Calculated properties

crystal, symmetry, functional, result, experiment
Na2Ca2(CO3)3, Amm2, r2SCAN+rVV10, atomic volume 11.8 Å3/atom, "volume = 12.26 Å³/atom (293 K, diffraction)"
BaCr2O4, Pmmn, HSE, theoretical band gap 3.75 eV, -
La3Pd6Ga2, Im-3m, r²SCAN, density ρ 8.89 g/cm3; energy above the convex hull of competing phases 47 meV per atom; cohesive energy (E_coh) 4.67 eV per atom; DOS at the Fermi level 0.64 per eV per atom, -
Hf3CN2, P-3m1, r²SCAN, formation energy per atom -1.69 eV per atom, -